Simulation summary

formula	space group	system	theory	remark	result	measured
β-Ge3N4	P63/m	-	PBEsol	doubtful: two programs disagree under PBEsol	hole mass (harmonic mean over directions) 5.619 m_e	-
BaGeAs2O8	C2/m	-	LAK	-	volume 14 Å³/atom	-
LaFe2Pb	P6_3/mmc	-	PBEsol	-	volume 21 Å³/atom	-
Cu3AgAl4O8	R-3m	-	BLYP+D3(BJ)	-	energy of formation -2.2 eV/atom	-
NbTi2SSe5	P3m1	+3% biaxial strain in the (0001) plane, other dimensions held	HSE06	doubtful	density of states within about 0.2 eV of the Fermi level 0.303 states/eV per atom	-
ordered CuAl0.25Ga0.75Te2	P1	-	HSE06	-	calculated smallest direct gap 1.071 eV	CuAl0.25Ga0.75Te2 (alloy, I-42d): band gap = 1.34 eV (nanostructure)
TaWIr6	P-6m2	-2% biaxial strain in the (0001) plane	SevenNet-0 (machine-learned potential)	-	energy relative to the unstrained cell 16.19 meV/atom; mean in-plane stress, positive in tension -8.925 GPa	-
Zr4AgIn3	P4/mmm	-	PBEsol	-	calculated band gap 0.0 eV	-
half-Heusler ZrPtPb	-	-	PBEsol	-	hole mass (harmonic mean over directions) 0.341 m_e; shear modulus (Hill average) 57.88 GPa; Young's modulus (Hill average) 152.1 GPa; elastic constant C11 203.7 GPa; elastic constant C12 101.9 GPa; elastic constant C44 63.03 GPa	-
ordered Tl2Si0.5Ge0.5S5	P1	-	r2SCAN	-	energy of formation -0.3 eV/atom	-
ordered AlP0.4Sb0.6	Imm2	-	LDA	doubtful: it includes the strain energy of another functional's geometry	energy of formation -0.3 eV/atom	-
CdSbSe2Cl	C2/m	-	LDA	doubtful: it includes the strain energy of another functional's geometry	energy of formation -0.6 eV/atom	-
Ca2ScTaO6	P4/mmm	on the lattice of Sr2ScTaO6	mBJ	-	calculated smallest direct gap 3.438 eV	-
RbAsI4O12	C2	-	r2SCAN	-	volume 17 Å³/atom	-
vanadium(II) oxide (VO)	R-3m	started as C2/m	PBEsol+DMFT	-	largest lasting moment of a d shell in the paramagnet 0.533 μB; largest instantaneous moment of a d shell 1.793 μB; mass enhancement of the quasiparticles 1.899	-
Ni2AgIr4	Imm2	-	vdW-DF3-opt2	-	density of states within about 0.2 eV of the Fermi level 1.208 states/eV per atom	-